Calculated properties

Within PBE+D3, B1 cadmium oxide is found to have a calculated band gap of 0.00 eV. When CdO (Fm-3m) is measured, the band gap is 0.84 eV (100 K, thermoreflectance).

Na (Im-3m) (at 6 GPa) was studied in GGA-PBEsol, where its lattice constant a equals 3.680 Å, its density equals 1.532 g/cm³, its mean distance to the nearest neighbour equals 3.187 Å, its shortest distance from Na to its first shell of neighbours equals 3.187 Å, its longest distance from Na to its first shell of neighbours equals 3.187 Å and its change in volume equals -31.58 %. Experimentally, Na (bcc, Im-3m) at ambient pressure has a = 4.282 Å (293 K). Experimentally, Na (cubic, Im-3m) at ambient pressure has a density of 0.971 g/cm³ (298 K).

Within r2SCAN+SOC, AlB2-type yttrium diboride is found to have a resistivity times mean free path, ρλ (in the basal plane) of 10.96 10⁻¹⁶ Ω m² and a resistivity times mean free path, ρλ (along c) of 15.04 10⁻¹⁶ Ω m².

Within LDA, rock-salt titanium carbide is found to have a Poisson's ratio (Hill average) of 0.218, a longitudinal speed of sound in a polycrystal of 10.33 km/s, a transverse speed of sound in a polycrystal of 6.204 km/s and an elastic Debye temperature of 957.8 K. In the lab, TiC (Fm-3m) shows a Poisson's ratio of 0.188 (NaCl type, ceramic, 296 K, hot pressed, porosity below 2%), a longitudinal speed of sound of 10.12 km/s (ceramic, ultrasonic pulse-echo), a transverse speed of sound of 6.1 km/s (ceramic, 96% dense, pulse-echo ultrasonic) and a Debye temperature of 929 K (300 K).